Simulation summary

| Compound | Space group | Case | lab value | Method | Remark | Result |
|---|---|---|---|---|---|---|
| SnZrNb2S8 | P3m1 | Al on the Sn site (AlSn), 1 in 4 | - | rVV10 | - | electronic density of states near the Fermi level (within about 0.4 eV) 0.452 states/eV per atom |
| SrAu2In | R-3m | Cd on the In site (CdIn), 1 in 8 | - | r²SCAN | - | electronic density of states near the Fermi level (within about 0.4 eV) 0.439 states/eV per atom |
| Ba3CaRu2O8Cl | Cm | middle pair | - | r²SCAN | - | electronic density of states near the Fermi level (within about 0.4 eV) 0.576 states/eV per atom |
| cubic antiperovskite Fe3ZnC | - | neutral vacancy on the Zn sublattice (VZn), 35-atom cell | - | GGA-PBEsol | - | electronic density of states near the Fermi level (within about 0.4 eV) 0.850 states/eV per atom; spin polarization ratio near the Fermi energy -52.34 %; max. atomic spin moment m_s 1.502 Bohr magnetons |
| Mg2LaPt2 | Fmmm | - | - | SCAN+rVV10 | - | electronic density of states near the Fermi level (within about 0.4 eV) 0.459 states/eV per atom |
| TaW2MoS8 | P1 | neutral vacancy on the S sublattice (VS) (site 6 of 8), 24-atom cell | - | DFT-LDA | doubtful: the average over energy may be far from the value at the Fermi level itself, and can even change the other way | electronic density of states near the Fermi level (within about 0.4 eV) 0.174 states/eV per atom |
| HfZrGe2As2 | P4mm | - | - | optB88-vdW | - | electronic density of states near the Fermi level (within about 0.4 eV) 0.345 states/eV per atom |
| L10 FeNi | - | - | FeNi (alloy, Fm-3m): ordered moment = 2.6 μB (for Fe, neutron diffuse scattering) | GGA-PBEsol | - | electronic density of states near the Fermi level (within about 0.4 eV) 0.833 states/eV per atom; Hill shear modulus 104.1 GPa; E_Hill 267.8 GPa; max. atomic spin moment m_s 2.529 Bohr magnetons; Poisson's ratio (Hill) 0.286; longitudinal wave speed c_L in a polycrystal 6.268 km/s |
| MnCo10Ni | Pmm2 | - | - | HSE | - | electronic density of states near the Fermi level (within about 0.4 eV) 0.282 states/eV per atom; spin polarization ratio near the Fermi energy -12.39 %; max. atomic spin moment m_s 3.917 Bohr magnetons |
| ZrTi6Sn4 | C2/m | - | - | vdW-DF2 | - | electronic density of states near the Fermi level (within about 0.4 eV) 1.071 states/eV per atom |
| Ca2IrSn8 | P4/mmm | neutral Ca-on-Sn antisite (site 3 of 3), 33-atom cell | - | r²SCAN | - | electronic density of states near the Fermi level (within about 0.4 eV) 0.391 states/eV per atom |
| Rh2ZnGe | P4/mmm | Co on the Rh site (CoRh), 1 in 16 | - | r²SCAN | - | electronic density of states near the Fermi level (within about 0.4 eV) 0.408 states/eV per atom |